Calculated properties

When wurtzite InAs (space group P6₃mc) is calculated with r2SCAN+rVV10, the wavenumber of the lowest-lying optical phonon at the Brillouin zone centre (negative if imaginary) is 40.07 cm^-1.

When YSc₂AlN₄ (space group P1) (ordered P1 structure with 58% unlike-atom pairs) is calculated with PET-OMAD-S (machine-learned potential), the bulk modulus is 173 GPa.

When LiFe₂ZnAs₂ (space group Pmma) is calculated with LDA, the calculated energy band gap is 0.00 eV.

We ran PBE0 on CsPbCl₃ (space group Amm2) and found that its calculated direct gap Eg,dir is 3.652 eV.

When Cu₂BiCl (space group R3m) is calculated with MACE-MPA-0 (machine-learned potential) (remark: without LO-TO splitting), the top zone-centre optical mode is 230 cm^-1.

We ran PET-OMat-S (machine-learned potential) on Tl₂LiInCl₆ (space group P3̄m1) ([0001] axis strained uniaxially by -1%) and found that its volume is 28.6 Å³/atom.

We ran PBE0@PBE on TaNbO₅ (space group P2₁/m) and found that its calculated energy band gap is 4.70 eV.

We ran r2SCAN on ordered Sn₀.₅GeSi₁.₅N₄ (space group Pm) (under an applied pressure of 10 GPa) and found that its εs is 10.0.

When CaCuO₂ (space group P4/mmm) is calculated with r2SCAN, the near-Fermi-level density of states (DOS, window half-width ≈ 0.2 eV) is 0.170 states/eV per atom and the average vF is 6.891 10⁵ m/s.

We ran PBE0@PBE on ordered Ga₀.₇₅Al₀.₂₅N (space group P3m1) and found that its calculated direct gap Eg,dir is 4.143 eV. In experiments on Ga0.75Al0.25N (alloy, P63mc), the band gap is 3.95 eV (film, 106 nm, 300 K, spectroscopic ellipsometry).

We ran PBE on fcc Al and found that its near-Fermi-level density of states (DOS, window half-width ≈ 0.2 eV) is 0.413 states/eV per atom, its average vF is 14.57 10⁵ m/s, its Voigt–Reuss–Hill shear modulus is 29.88 GPa, its Hill-averaged Young's modulus is 79.45 GPa, its elastic stiffness constant C11 is 111.8 GPa and its elastic stiffness constant C12 is 60.68 GPa. As measured, it has a shear modulus of 27 GPa (fcc), a Young's modulus of 70 GPa (thin rod), a C11 of 108.2 GPa (fcc, single crystal, 298 K) and a C12 of 60.7 GPa (fcc, 298 K).

We ran SevenNet-0 (machine-learned potential) on Ni₃Cu₃Sn₂ (space group Pmm2) ([001] axis strained uniaxially by +2.4%) and found that its volume is 13.6 Å³/atom.

We ran PBE on SiO₂ (space group P6₃22) (under biaxial strain of +1.2% in the (0001) plane) and found that its volume is 16.6 Å³/atom. As measured, unstrained SiO2 (P3221) has a volume of 12.58 Å³/atom (298 K, diffraction).

We ran LDA on B82 Ni₂In and found that its ΔHf is -0.04 eV per atom.

When CoNi₂Si₆ (space group Immm) (under biaxial strain of -1% in the (001) plane) is calculated with LDA, the a-axis lattice constant is 3.722 Å, the cell length b is 5.269 Å, the c-axis lattice parameter is 11.35 Å, the mass density is 5.147 g/cm³, the average nearest-neighbor distance is 2.282 Å and the shortest Co–X distance (X in the first shell) is 2.277 Å.

We ran WC on ScInAl₂O₆ (space group R3) ([0001] axis strained uniaxially by -4.5%) and found that its harmonic average of the effective mass of holes over crystal directions is 0.878 mₑ.